Task: estimate the WC result for PdAg$_2$Br$_6$ in P$\bar{3}$1m.
Answer: Hill shear modulus 9.51 GPa, Hill-averaged Young's modulus 26.95 GPa, stiffness matrix element C11 65.18 GPa, stiffness matrix element C12 43.91 GPa, stiffness matrix element C13 49.18 GPa and stiffness matrix element C33 70.64 GPa

Task: estimate the DFT-PBEsol result for Ca$_4$Te$_3$O in Pm$\bar{3}$m.
Answer: conduction-band effective mass 0.33 m_e

In the lab, unstrained MnPd (CuAuI type, P4/mmm) shows an ordered moment of 4.4 μB (for Mn, 298 K, neutron diffraction).
Task: estimate the r2SCAN+SOC result for B2 MnPd in Pm-3m (-2.4% biaxial strain in the (001) plane) (remark: not the ground state).
Answer: N(E) within ~0.2 eV of E$_F$ 0.363 states/eV per atom, highest spin magnetic moment among all atomic sites 4.162 Bohr magnetons and maximum absolute m$_{orb}$ over all atomic sites 0.028 Bohr magnetons

In the lab, Ta2O5 (Amm2) shows a band gap of 4.0 eV (powder, diffuse reflectance).
Task: estimate the TASK result for Ta2O5 in Cmmm.
Answer: calculated smallest valence-to-conduction band gap at the same k-point 3.825 eV

Task: estimate the DFT-PBEsol result for Pd2Ag2Al in I4/mmm.
Answer: heat of formation -0.5 eV/atom

Q: What does hybrid DFT (HSE06) give for In$_2$Ga$_2$PSb$_3$ in P3m1 (constrained to the In$_2$Ga$_2$AsSb$_3$ lattice)?
A: The calculated bandgap is 0.0 eV.

Q: What does optB88-vdW give for Co$_5$Si in Cmmm?
A: The N(E) within ~0.2 eV of E$_F$ is 1.284 states/eV per atom, the spin polarisation of the electronic states near the Fermi level is -29.37 % and the highest spin magnetic moment among all atomic sites is 1.203 Bohr magnetons.

Task: estimate the LDA (VWN) result for V2Cu3Ir3 in P-6m2 (on the lattice of V2Ru3Ir3).
Answer: N(E) within ~0.2 eV of E$_F$ 0.742 states/eV per atom

Task: estimate the DFT-PBEsol result for Lu$_2$ZrO$_5$ in C2/c.
Answer: conduction-band effective mass 1.82 m_e

Task: estimate the evGW0@r2SCAN result for In$_4$GaBP$_6$ in C222.
Answer: calculated smallest valence-to-conduction band gap at the same k-point 1.402 eV

Q: What does GFN1-xTB (tight binding) give for Ge$_{11}$Sn$_5$ in P3m1?
A: The average volume per atom is 27 Å³/atom.

Q: What does PET-OMat-S (machine-learned potential) give for Mn$_2$FeAl in F$\bar{4}$3m?
A: The average volume per atom is 12 Å³/atom.